Calculated properties

PZT 50/50 in Pmm2, -1.5% biaxial strain parallel to (100) / PBE / volume 14 Å³ per atom
NiAs-type platinum monobismuthide / r2SCAN / volume 23 Å³ per atom [measured: volume 22.13 Å³/atom (diffraction)]
ZnPbS₂ in Pmmn / LDA / volume 20 Å³ per atom
Ti₃V₂N₅ in R3̄m / PBEsol / volume 9 Å³ per atom
PbH2GeO4 in I-42d / PBEsol / volume 12 Å³ per atom
SrIn₂Ag in P4/mmm / PET-OMat-S (machine-learned potential) / volume 27 Å³ per atom
rock-salt ScC in Fm-3m / PBEsol / volume 12 Å³ per atom
Fe₃Co₄ in R3̄m / SevenNet-0 (machine-learned potential) / volume 11 Å³ per atom